First-principles data

| Compound | Space group | System | Theory | Remark | Result | measured |
|---|---|---|---|---|---|---|
| NbW | Cmmm | - | RPBE | −1.61 eV on another face | adsorption energy of N by RPBE -1.88 eV | - |
| In4 Rb1 | I4/mmm | - | r2SCAN+rVV10 | - | elongation of the equilibrium shape 1.12; flatness of the equilibrium shape 1; share of the equilibrium shape on its main form of face 40 %; mean surface energy of the equilibrium shape 0.60 J/m²; formation energy of a 5 nm particle -0.095 eV per atom; sphericity of the equilibrium shape 0.96 | - |
| CaAg2Bi2 | Cmcm | (021) surface | r2SCAN+rVV10 | - | surface energy 0.8 J/m² | - |
| Mn1 O6 Te1 Tl1 | P312 | - | r2SCAN | - | density 6.86 g/cm³; energy above competing phases 34 meV/atom; cohesive energy 4.04 eV/atom; states at Fermi level 0.22 per eV per atom | - |
| Al2CO | P63mc | - | r2SCAN+rVV10 | - | bulk modulus 207 GPa | - |
| ilmenite CdTiO3 | R-3 | - | r2SCAN | - | density 5.86 g/cm³; energy above competing phases -27 meV/atom; cohesive energy 5.39 eV/atom | density 5.8 g/cm³ (ilmenite) |
| Al5 Mn1 Ru6(010) surface | Cmmm | - | r2SCAN | - | adsorption energy of whole H2O in r2SCAN -0.51 eV | - |
| La3 N1 Si1(101) surface | Pnma | - | r2SCAN | - | surface energy 0.8 J/m² | - |
| Nb1 Sn1 | P213 | - | r2SCAN | - | energy of the cheapest swap of two unlike atoms 2.17 eV | - |
| Bi2 Ca1 Te4 | R-3m | neutral Te monovacancy (VTe) | r2SCAN+rVV10 | - | change of the net moment by a vacancy 0.00 μB | - |
| S6 Sn1 Ta3 | P63/mcm | - | r2SCAN, for its lowest face | - | surface energy 0.17 J/m²; work function 4.21 eV | - |
| Nd2 O7 Tc2(110) surface | Fd-3m | - | r2SCAN | - | surface energy 1.4 J/m² | - |
| β-gallium(III) selenide | - | - | r2SCAN | - | bulk modulus 35 GPa | bulk modulus 51 GPa (powder, high-pressure X-ray diffraction) |
| In3Al5O12 | Ia-3d | - | HSE06 | - | calculated least direct gap 4.32 eV; calculated band gap with spin-orbit coupling 4.26 eV; density 5.40 g/cm³; energy above competing phases 58 meV/atom | - |
| lithium hexafluoroantimonate | Fm-3m | - | r2SCAN+rVV10 | - | volume 15 Å³ per atom | - |
| Ga10 O19 Sn2 | Cmc21 | - | HSE06 | - | calculated least direct gap 2.86 eV; calculated band gap with spin-orbit coupling 2.86 eV; density 5.14 g/cm³; energy above competing phases 81 meV/atom | - |